Computed values

Li2Al2SeS3 (P1) / HSE06 / calculated band gap E_g 4.38 eV
Ag2Mo2O7 (P-1) / HSE06 / calculated minimum vertical band gap 3.505 eV [observed: smallest direct gap 2.71 eV (diffuse reflectance)]
HfTiSnS6 (R-3) / rev-vdW-DF2 / average volume per atom 21.6 Å3/atom
RbKAg2Te2 (P-3m1) / r2SCAN / m_e* 0.11 m₀
ZrPt2Ni (I4/mmm) / HSE06 / lowest ω_opt(Γ) (< 0 if imaginary) 108.1 cm-1
indium(II) selenide, two-dimensional crystal / HSE06@PBE / calculated band gap E_g 2.20 eV
Ru6Al2GaB6 (C2/m) / PBEsol / average volume per atom 10.5 Å3/atom
NaF5 (I4_1/amd) / SG4 / average volume per atom 13.9 Å3/atom
CaNiSi3 (Cmmm) / r2SCAN / a-axis lattice constant 3.903 Å / unit-cell parameter b 21.27 Å / c lattice constant 4.018 Å / volumetric mass density 3.645 g/cm^3 / mean nearest-neighbour (NN) spacing 2.426 Å
BaRhO6I (P312) / TASK / calculated minimum vertical band gap 2.324 eV
Mg4Pt3Cd (P4/mmm) / PET-OMat-S (machine-learned potential) / polycrystalline shear modulus in the Voigt-Reuss-Hill approximation 36.88 GPa / Young's modulus E in the Hill approximation 98.14 GPa / stiffness matrix element C11 149.3 GPa / stiffness matrix element C12 59.54 GPa / stiffness matrix element C13 86.99 GPa / stiffness matrix element C33 105.8 GPa
CuPbOS (P4/nmm) / HSE06 (remark: doubtful: the average over energy may be far from the value at the Fermi level itself, and can even change the other way) / mean density of states in a window of roughly ±0.2 eV centred on E_F 0.250 states/eV per atom
Hf2SnGeO8 (I-4m2), +2.25% shear strain between [110] and [001] / r2SCAN (remark: doubtful) / hole conductivity effective mass (directional harmonic mean) 1.560 m₀
Al3Ni4 (I4/mmm), on the lattice of Ti3Ni4 / OFR2 / mean density of states in a window of roughly ±0.2 eV centred on E_F 0.676 states/eV per atom
La2RuGa10 (I4/mmm) / r2SCAN / average volume per atom 19.5 Å3/atom
YRh2GaPb (P4/nmm) / PBEsol / compression modulus 119 GPa